Calculated properties

When ZrSrO2(11-20) (space group No. 160) (3.6 Å thick film) is calculated with GGA-PBE, the calculated bandgap energy is 0.00 eV.
When ZrHfO4(010) (space group No. 59) (5.4 Å thick film) is calculated with GGA-PBEsol, the calculated bandgap energy is 2.50 eV.
When Ni4PtFe5(110) (space group No. 123) (7.2 Å thick film) is calculated with GGA-PBEsol, the calculated bandgap energy is 0.00 eV.
When a 2D slab of PtSnSSe3 (space group No. 6) (2 monolayers) is calculated with HSE, the calculated bandgap energy is 1.37 eV.
When PbTiSrBaO6 (space group No. 25) is calculated with HSE, the calculated bandgap energy is 2.52 eV.
When Co2C(100) (space group No. 58) (6.5 Å thick film) is calculated with WC, the calculated bandgap energy is 0.00 eV.
When ZnCd2S2Se (space group No. 44) is calculated with HSE06@PBE, the calculated bandgap energy is 2.08 eV.
We ran HSE06@PBE on a (001) film of GaN (about 8 Å thick) and found that its calculated bandgap energy is 1.37 eV.
In the lab, La2O3 (P-3m1) shows a band gap of 5.5 eV (optical edge). When hexagonal La2O3 is calculated with HSE06@PBE, the calculated bandgap energy is 5.72 eV.
We ran HSE on Cd2SSe (space group No. 156) and found that its calculated bandgap energy is 1.66 eV.
We ran revPBE+D3(BJ) on In4CdMgO8 (space group No. 216) and found that its calculated bandgap energy is 1.47 eV.
We ran HSE06@PBE on PtCs2C2(11-20) (space group No. 164) (11.5 Å thick film) and found that its calculated bandgap energy is 1.56 eV.
We ran HSE06@PBE on GaAl2Li3O6 (space group No. 12) and found that its calculated bandgap energy is 7.15 eV.
When ZnHg3Se2TeS (space group No. 6) is calculated with HSE03 (remark: doubtful: the step to a band edge, which was taken from another method's bands, may not hold here), the calculated bandgap energy is 0.00 eV.
We ran HSE06@PBE on Al4Cd2Se7S (space group No. 160) and found that its calculated bandgap energy is 2.53 eV.
When MgCaO4(001) (space group No. 14) (5.2 Å thick film) is calculated with HSE06@PBE, the calculated bandgap energy is 4.96 eV.
In experiments on bulk C (diamond, Fd-3m), the band gap is 5.33 eV. When the (0001) surface of lonsdaleite (C) (hydrogen-terminated film, 10.4 Å thick) is calculated with HSE06@PBE, the calculated bandgap energy is 3.12 eV.
As measured, GaSe (P63/mmc) has an optical gap of 3.3 eV (nanostructure, 1 layer, cathodoluminescence). We ran DFT-LDA on a 2D slab of 2H β-GaSe (4 monolayers) and found that its calculated bandgap energy is 1.23 eV.
We ran r²SCAN+D3(BJ) on PbHgSe2 (space group R3m) and found that its calculated bandgap energy is 0.79 eV.
When a sheet of HfZr2TiS8 is calculated with HSE, the calculated bandgap energy is 1.66 eV.
Measurements on GaTe0.5Se0.5 (alloy, monoclinic, C2/m) find a band gap of 1.8 eV (nanostructure, photoluminescence). We ran PBE+D3(BJ) on a sheet of Ga2TeSe (space group P63mc) (3 layers) and found that its calculated bandgap energy is 0.62 eV.
Experimentally, Rb2TeCl6 (Fm-3m) has an optical gap of 2.38 eV (300 K, diffuse reflectance). When Rb2TeCl6 (space group No. 225) is calculated with GW (G₀W₀@PBE), the calculated bandgap energy is 3.74 eV.
Experiment gives bulk GeO2 (hexagonal, quartz type, P3121) a band gap of 6.6 eV. When alpha-quartz GeO2(0001) (space group No. 154) (9.4 Å thick film) is calculated with PBE+D3(BJ), the calculated bandgap energy is 3.05 eV.
As measured, bulk GeSe (Pnma) has a band gap of 1.08 eV (powder, optical reflectance). When rhombohedral GeSe(11-20) (9.8 Å thick film) is calculated with HSE06@PBE, the calculated bandgap energy is 0.86 eV.